First-principles data

r2SCAN meta-GGA run on monoclinic Cs2RbCr3Se6 (space group Cm) finished: shear modulus (Hill average) = 28.36 GPa, Young's modulus (Hill average) = 70.79 GPa, largest spin moment on one atom = 3.149 μB, energy of mixing from RbCrSe2 and CsCrSe2 in the R3m structure = 3.937 meV/atom, Poisson's ratio (Hill average) = 0.248, longitudinal speed of sound in a polycrystal = 4.023 km/s
optB88-vdW run on tetragonal SrZnSb2 (space group I4/mmm) finished: calculated gap between filled and empty levels = 0.000 eV
DFT (PBEsol) run on tetragonal V5Ga3 (space group I-4m2), (100) facet, 3.6 Å film finished: density of states within about 0.2 eV of the Fermi level = 1.010 states/eV per atom
r2SCAN meta-GGA run on tetragonal Cs2RhF4Cl2 (space group I4/mmm), neutral chlorine self-interstitial, 36-atom cell finished: net spin moment of the cell = 3 μB, largest spin moment on one atom = 0.648 μB
DFT (PBEsol) run on hexagonal TaCrB4 (space group P6/mmm), cobalt at the chromium position, 1 in 4 finished: substitution energy = 1.02 eV
SCAN+rVV10 run on Ti3TaAl2N2 (space group P3m1), neutral N interstitial, 32-atom cell, from the pure elements (remark: doubtful: it includes the strain energy of another functional's geometry) finished: defect formation energy = -1.33 eV
HSE06 hybrid DFT run on Rh4PtGa5 (space group P4/mmm), (110) surface, 4.1 Å film (remark: doubtful: it includes the strain energy of another functional's geometry) finished: surface energy = 1.56 J/m²
PET-OMAD-S (machine-learned potential) run on Cd2Al8Sb2AsP5Se2 (space group Pm) finished: transverse speed of sound in a polycrystal = 2.838 km/s, elastic Debye temperature = 329.5 K
r²SCAN+D3(BJ)-ATM run on ilmenite-type ZnSiO3, (11-20) facet, 9.5 Å film (remark: doubtful: it includes the strain energy of another functional's geometry) finished: surface energy = 1.51 J/m²
r2SCAN meta-GGA run on orthorhombic ordered PbS0.8Te0.2 (space group Immm), (010) facet, 12.1 Å film finished: mean distance to the nearest neighbour = 2.762 Å, distance between the film's outermost nuclei = 10.68 Å, shortest distance between two atoms = 2.685 Å
HSE06 hybrid DFT run on chalcopyrite CdSnP2 finished: calculated widest gap near the Fermi level = 1.167 eV, calculated gap between filled and empty levels = 1.167 eV [expt.: band gap = 1.17 eV]
r²SCAN+SOC run on cubic Ca3LaAu4 (space group Im-3m), neutral gold-site vacancy, 32-atom cell finished: density of states within about 0.4 eV of the Fermi level = 0.617 states/eV per atom
DFT (PBEsol) run on monoclinic LaRhSi2 (space group C2/c), potassium at the lanthanum position, 1 in 8 finished: density of states within about 0.4 eV of the Fermi level = 0.538 states/eV per atom
r2SCAN meta-GGA run on monoclinic Cu5Sb (space group C2/m) finished: lattice constant a = 8.169 Å, lattice constant b = 3.770 Å, lattice constant c = 5.457 Å
HSE06 hybrid DFT run on orthorhombic Ag2O3 (space group Fdd2), palladium at the silver position, 1 in 12 finished: calculated widest gap near the Fermi level = 1.507 eV, calculated gap between filled and empty levels = 1.507 eV, net spin moment of the cell = 1 μB, largest spin moment on one atom = 0.580 μB
r2SCAN meta-GGA run on PdAuAg4 (space group C2/m), neutral Au-on-Pd antisite, 36-atom cell finished: density of states within about 0.4 eV of the Fermi level = 0.274 states/eV per atom
r2SCAN meta-GGA run on YSi2 (space group P6/mmm), Ge substituting for Si, 1 in 16 finished: density of states within about 0.4 eV of the Fermi level = 0.499 states/eV per atom
DFT (PBEsol) run on cubic ordered Mg0.25Hg0.75S (space group P-43m) finished: hole mass (harmonic mean over directions) = 0.155 m_e
r²SCAN+SOC run on tetragonal YPt2Cu (space group P4/mmm) finished: density of states within about 0.4 eV of the Fermi level = 0.166 states/eV per atom
WC run on tetragonal Nb2CrRuN2 (space group P4mm), (110) facet, 8.5 Å film finished: density of states within about 0.2 eV of the Fermi level = 0.754 states/eV per atom
HSE06 hybrid DFT run on monoclinic Sn3GeSi2 (space group Cm), lead at the tin position (site 2 of 6), 1 in 18 finished: calculated widest gap near the Fermi level = 0.515 eV, calculated gap between filled and empty levels = 0.515 eV
MEAM (force field) run on monoclinic CrCo5 (space group C2/m) finished: shear modulus (Hill average) = 71.47 GPa, Young's modulus (Hill average) = 191.2 GPa, Poisson's ratio (Hill average) = 0.338, longitudinal speed of sound in a polycrystal = 5.805 km/s, transverse speed of sound in a polycrystal = 2.875 km/s, elastic Debye temperature = 430.7 K
PET-OMat-S (machine-learned potential) run on monoclinic AuAg6Zn2 (space group C2/m) (remark: without LO-TO splitting) finished: top optical phonon = 175 cm⁻¹
MGGAC run on Pb2AsI (space group R3m) finished: density of states within about 0.4 eV of the Fermi level = 0.061 states/eV per atom
r2SCAN meta-GGA run on tetragonal Mg2Zr2PdAuIn2 (space group P-4m2) finished: volume = 19.8 Å³ per atom
vdW-DF run on rhombohedral CaPdNi2 (space group R-3m) finished: density of states within about 0.4 eV of the Fermi level = 0.958 states/eV per atom, spin polarisation near the Fermi level = -30.78 %, largest spin moment on one atom = 0.358 μB
r2SCAN meta-GGA run on Sc2Te3 (space group C2/c), (010) surface, 6.1 Å film finished: surface energy = 0.40 J/m²
r²SCAN+SOC run on orthorhombic Sr2Pt4Ga3As (space group C222), neutral platinum self-interstitial, 30-atom cell finished: density of states within about 0.4 eV of the Fermi level = 0.373 states/eV per atom
optPBE-vdW run on Cr3Pd2, (110) slab, about 8 Å thick, with Ta for the outermost Cr finished: calculated band gap = 0.00 eV
vdW-DF-cx run on orthorhombic MgIrP (space group Pnma), neutral interstitial hydrogen, 24-atom cell finished: density of states within about 0.4 eV of the Fermi level = 0.342 states/eV per atom
GFN1-xTB (tight binding) run on monoclinic InGa2BP4 (space group Pm) finished: volume = 20.4 Å³ per atom
r2SCAN meta-GGA run on L12 NbRu3 (space group Pm-3m), Zn substituting for Nb, 1 in 8 finished: substitution energy = 1.88 eV